First-principles data

LDA run on Sr2SbBr (I4_1/amd) (remark: doubtful: it includes the strain energy of another functional's geometry) finished: formation energy = -1.61 eV per atom
HISS run on Hf3Al2(100) slab (P4_2/mnm), 7.5 Å film finished: density of states within about 0.2 eV of the Fermi level = 0.721 states/eV per atom
r2SCAN+D3(BJ) run on In2Te3 (C2/m), sheet, 2 layers finished: ionization energy = 5.08 eV
r2SCAN-L run on palladium triphosphide (Im-3) finished: density of states within about 0.4 eV of the Fermi level = 0.404 states/eV per atom
PET-OMat-S (machine-learned potential) run on La2Pd4As3Te (C222), As-site Si (5-fold site), 1 in 9 finished: substitution energy = -0.06 eV
GGA-PBEsol run on AgBS2 (I-42d) finished: mean electronic relative permittivity = 8.007, long-wavelength refractive index (mean over directions) = 2.830
r²SCAN run on PtCoO2 (R-3m), Co-site Sn, 1 in 7 finished: lattice constant a = 2.872 Å, lattice constant c = 17.96 Å, mean distance from the doped site to its 6 nearest neighbours = 2.036 Å, change in volume per atom = 4.571 %
r2SCAN+SOC run on TaPd (P4/mmm), (101) surface, 11.5 Å film finished: surface energy = 2.30 J/m²
HSE run on Pt2NiCu3 (C2/m) finished: density of states within about 0.4 eV of the Fermi level = 0.356 states/eV per atom
TM run on Sc8SnSb5 (I-4), Sb-site Bi (site 1 of 2), 1 in 10 finished: density of states within about 0.4 eV of the Fermi level = 0.923 states/eV per atom
SevenNet-0 (machine-learned potential) run on Cr2FeAl(110) slab (F-43m), 8.0 Å film finished: surface energy = 2.17 J/m²
GGA-PBEsol run on Sr3MnNi2O9 (P-3m1) (remark: doubtful: the cell and its end members may not have kept one structure) finished: energy of mixing from SrNiO3 and SrMnO3 in the Pm-3m structure = -2.300 meV/atom
GGA-PBEsol run on MoWO6 (P4mm) (remark: doubtful: the cell and its end members may not have kept one structure) finished: energy of mixing from WO3 and MoO3 in the P4/nmm structure = 3.289 meV/atom
r²SCAN run on D019 Mn3Sn finished: density of states within about 0.4 eV of the Fermi level = 0.743 states/eV per atom, spin polarisation near the Fermi level = -48.39 %, largest spin moment on one atom = 3.848 μB; vs experiment: ordered moment 3 μB (hexagonal, AB-stacked breathing kagome, for Mn, neutron diffraction)
r2SCAN+rVV10 run on Ag4HgGe2S7 (Cc), Ag-site Au (site 2 of 4), 1 in 8 finished: substitution energy = 0.37 eV
MS1 run on chalcopyrite ZnSiSb2(110) slab, 6.4 Å film finished: electron affinity = 4.83 eV
GGA-PBEsol run on ZrTi3N (Pm-3m), neutral N-site vacancy, 35-atom cell, from the pure elements finished: formation energy = 4.14 eV
r2SCAN+SOC run on IrN2 (P21/c) finished: calculated widest gap near the Fermi level = 0.441 eV, calculated gap between filled and empty levels = 0.441 eV
PET-OMat-S (machine-learned potential) run on Ti6MoW3Rh2 (I4mm) finished: shear modulus (Hill average) = 49.46 GPa, Young's modulus (Hill average) = 136.0 GPa, highest zone-centre vibration of the computed cell = 286.0 cm⁻¹, energy of mixing from Ti3Mo2Rh and Ti3W2Rh in the P4/mmm structure = -0.257 meV/atom, Poisson's ratio (Hill average) = 0.375, longitudinal speed of sound in a polycrystal = 4.946 km/s
MACE-MPA-0 (machine-learned potential) run on Mn3Fe2Co2 (R3m) (remark: without LO-TO splitting) finished: highest zone-center phonon = 249 cm⁻¹
r²SCAN run on LaNi2Al3 (P6/mmm), neutral La-site vacancy, 36-atom cell, from the pure elements finished: formation energy = 4.64 eV
r²SCAN run on PdTl2Br4Cl2 (I4/mmm) finished: volume = 29.0 Å³ per atom
B1WC run on Pt2Te2Se3S5 (P1) (remark: doubtful: it includes the strain energy of another functional's geometry) finished: energy of mixing from PtTeSe4 and PtTeS4 in the C2/m structure = 0.178 meV/atom
HSE12s run on Hf2ZrTiSe8 (C2/m), two-dimensional structure, 1 layer finished: calculated smallest direct gap = 0.871 eV